PBEsol gives Pt₆MnFe₅ in Immm (remark: not the ground state) a density of states within about 0.4 eV of the Fermi level of 0.876 states/eV per atom, a spin polarisation near the Fermi level of -15.36 % and a largest spin moment on one atom of 3.404 μB.

AM05 gives Co5Si in Cmmm (no spin) a density of states within about 0.4 eV of the Fermi level of 1.669 states/eV per atom.

AM05 predicts that In₆NiCoPd₄ in I4/mmm has a density of states within about 0.4 eV of the Fermi level of 0.503 states/eV per atom, a spin polarisation near the Fermi level of -17.82 % and a largest spin moment on one atom of 0.764 μB.

r2SCAN predicts that Ti3RuCoCu in I4/mmm (+1.5% biaxial strain in the (001) plane) has a density of states within about 0.4 eV of the Fermi level of 0.753 states/eV per atom, a spin polarisation near the Fermi level of 20.72 %, a largest spin moment on one atom of 1.484 μB, an energy relative to the unstrained cell of 3.806 meV/atom and a mean in-plane stress, positive in tension of 2.981 GPa.

HSE06 predicts that Cu₈U₃ScSi₈ in I4mm ((001) plane strained biaxially by +4.5%) has a density of states within about 0.4 eV of the Fermi level of 0.286 states/eV per atom, a spin polarisation near the Fermi level of 17.04 % and a largest spin moment on one atom of 2.106 μB.

HSE06 gives AlPd₂Si in P2₁/c a density of states within about 0.4 eV of the Fermi level of 0.185 states/eV per atom.

TM predicts that In₈RhU₂ in P4/mmm (remark: not the ground state) has a density of states within about 0.4 eV of the Fermi level of 0.706 states/eV per atom, a spin polarisation near the Fermi level of 31.11 % and a largest spin moment on one atom of 2.387 μB. As measured, it has an ordered moment of 1.7 μB (single crystal, for U, single-crystal neutron diffraction).

LDA predicts that RhC₄N₂H₄Br₂ in Cmmm has a density of states within about 0.4 eV of the Fermi level of 0.219 states/eV per atom and a largest spin moment on one atom of 0.000 μB.

r2SCAN+rVV10 gives FeSi₄O₄ in Cmmm a density of states within about 0.4 eV of the Fermi level of 0.171 states/eV per atom, a spin polarisation near the Fermi level of -11.19 % and a largest spin moment on one atom of 2.308 μB.

r2SCAN predicts that Mo₆WTa₅ in Immm has a density of states within about 0.4 eV of the Fermi level of 0.601 states/eV per atom, a shear modulus (Hill average) of 97.95 GPa, a Young's modulus (Hill average) of 260.0 GPa, a Poisson's ratio (Hill average) of 0.327, a longitudinal speed of sound in a polycrystal of 5.222 km/s and a transverse speed of sound in a polycrystal of 2.647 km/s.

HSE06 predicts that Ni7PtSn8 in P-3m1 (-0.75% uniaxial strain along [1-100]) has a density of states within about 0.4 eV of the Fermi level of 0.344 states/eV per atom, an energy relative to the unstrained cell of 0.307 meV/atom and a uniaxial stress, positive in tension of -0.793 GPa.

HSE06 gives ordered Hf₀.₅Ti₀.₅ZrO in Pm (Pm-type order, 46% pairs of dissimilar atoms) a density of states within about 0.4 eV of the Fermi level of 0.252 states/eV per atom.

HSE06 gives Sn₂Mn₃ in Pnma (+1.8% shear, axes [100] and [010]) a density of states within about 0.4 eV of the Fermi level of 0.346 states/eV per atom, a spin polarisation near the Fermi level of -10.17 % and a largest spin moment on one atom of 4.370 μB. Experiment gives unstrained Sn2Mn3 (Pnma) an ordered moment of 2.3 μB (powder, for Mn, neutron diffraction at low temperature).

PBEsol predicts that FeCoNi6 in Cmcm has a density of states within about 0.4 eV of the Fermi level of 1.101 states/eV per atom, a spin polarisation near the Fermi level of -64.99 % and a largest spin moment on one atom of 2.816 μB.

LDA gives Al₉NbTi₂ in C2/m ((001) plane strained biaxially by +1%) a density of states within about 0.4 eV of the Fermi level of 0.362 states/eV per atom.

r2SCAN predicts that Sn₃Au₃Cu₄Ag₂ in P3m1 has a density of states within about 0.4 eV of the Fermi level of 0.232 states/eV per atom.